First-principles data

When HfAu (Cmcm) is calculated with r²SCAN, the E_f is -0.51 eV per atom.

When a (1 3 2) slab of MgZr4Pt4Au2Pb4Sn (I-4) is calculated with r²SCAN+rVV10 (remark: may be polar), the surface formation energy is 1.47 J/m2.

We ran r²SCAN on Ag4Cd2Al3 (R3m) and found that its magnetic moment per atom is 0.00 μ_B/atom.

We ran r²SCAN+rVV10 on AgGaTe2 (Pna21) and found that its incompressibility is 49 GPa. When AgGaTe2 (I-42d) is measured, the bulk modulus is 41.2 GPa (by x-ray diffraction under pressure, on a powder).

We ran r²SCAN on KMgB3O6 (C2221) and found that its volumetric mass density is 2.14 g/cm³ and its cohesive energy is 6.04 eV per atom.

We ran r²SCAN+rVV10 on LiCa2ICl3F (P-1) and found that its magnetic moment per atom is 0.00 μ_B/atom.

We ran r²SCAN on Nb18N19 (Pmm2) and found that its shear modulus is 209 GPa and its Young's modulus is 514 GPa.

We ran r²SCAN on Au2In3 (P63/mmc) and found that its mean formation energy of a set of vacancies is 0.89 eV.

When Tl2WO4 (thallous tungstate) (P-1) is calculated with r²SCAN+rVV10, the volume per atom is 18.4 A^3/atom.

When ScSeBr (Pmmn) is calculated with r²SCAN+rVV10, the shear modulus is 21 GPa and the Young's modulus is 50 GPa.

When Sc7Co12Ni5 (P-43m) is calculated with r²SCAN, the incompressibility is 145 GPa.

We ran GGA-PBEsol on AgHf8C4Br8 (P-3m1) and found that its shear modulus is 26 GPa and its Young's modulus is 65 GPa.

When KCa2Ni2Ru4Si2P4 (I4/mmm) is calculated with r²SCAN, the volume per atom is 17.1 A^3/atom.

When C in an interstitial position in La2Ni3 (Cmce) is calculated with r²SCAN, the binding energy of an extra carbon atom to the host lattice is 0.17 eV, the relaxation volume Ω_rel of an interstitial carbon atom is 12.4 Å3 and the difference in total cell magnetic moment (with minus without one interstitial C atom) is 0.00 μ_B.

We ran r²SCAN on YNiH3 (Cmcm) and found that its E_f is -0.57 eV per atom.

When a (1 0 0) slab of ZnSnF6 (zinc hexafluorostannate) (Fm-3m) is calculated with r²SCAN+rVV10 (remark: the crystal distorts in a learned potential), the ionization potential (semilocal DFT) is 10.32 eV and the semilocal EA is 5.98 eV.

When Lu2TaSnC2 (P63/mmc) is calculated with r²SCAN, the incompressibility is 141 GPa.

We ran r²SCAN on Cd2Sn7Te10 (P-3m1) and found that its volume per atom is 33.2 A^3/atom.

When Rb3Ca2SbO6 (C2/m) is calculated with r²SCAN, the E_f is -2.20 eV per atom.

When SiO2 (silicon(IV) oxide) (C2/c) is calculated with r²SCAN, the volume per atom is 11.3 A^3/atom. When SiO2 (P3121) is measured, the volume is 12.56 Å³/atom (diffraction).

We ran r²SCAN on LaYRu4Si4 (P4/mmm) and found that its magnetic moment per atom is 0.00 μ_B/atom.

We ran r²SCAN+U, scaled to measurement on garnet-type Ca3Zn3Te2O12 and found that its Mn²⁺ emission energy (r2SCAN+U) is 2.25 eV.

When BeSnAs2 (Pna21) is calculated with r²SCAN, the shear modulus is 46 GPa and the Young's modulus is 113 GPa.

We ran GGA-PBEsol on MgSiTe3 (P-1) and found that its E_f is -0.29 eV per atom.